First-principles data

Al11O15N (P1) was studied in DFT (r2SCAN), where its E_f equals -3.1 eV per atom.
Within DFT (r2SCAN), monoclinic Al1 Ge1 Zr2 (#11) is found to have an average energy of a set of vacancies of 2.67 eV.
Tl2Cu2Zr3Se8 (C2/m) was studied in hybrid DFT (HSE06), where its calculated Eg equals 1.1 eV.
Within DFT (r2SCAN), tetragonal Be3 Cd4 P16 Sn8 Ti1 (#82) is found to have a maximum local magnetic moment of 1.03 Bohr magnetons, a saturation magnetic polarisation Js of 0.00 T and an energy of the lowest non-ferromagnetic order relative to the ferromagnetic state of -34 meV per magnetic atom.
Within r2SCAN+U, monoclinic Al15 Co1 Cu8 O32 (#12) is found to have an incompressibility of 206 GPa.
tetragonal Cd1 O4 V2 (#88) was studied in r2SCAN+U, where its maximum local magnetic moment equals 1.54 Bohr magnetons, its saturation magnetic polarisation Js equals 0.00 T and its energy of the lowest non-ferromagnetic order relative to the ferromagnetic state equals -1 meV per magnetic atom. When Cd1 O4 V2 (I41/amd) is measured, the ordered moment is 1.19 μB (powder, for V).
Ag2CdSiSeS3 (Cm) was studied in DFT (r2SCAN), where its E_f equals -0.5 eV per atom.
Within r2SCAN+rVV10, the (103) surface of ZrCuSiAs (P4/nmm) is found to have a γ_surf of 1.7 J/m^2.